yttrium orthotantalate (I$\bar{4}$m2, no. 119) by SCAN → heat of formation -3.50 eV/atom [observed: YTaO4 (M' monoclinic, P2/c): formation enthalpy = -2067 kJ/mol (powder, 298 K, oxide melt solution calorimetry with literature oxide enthalpies)]
BeHgZnTe$_3$ (Imm2, no. 44) by r2SCAN → heat of formation -0.37 eV/atom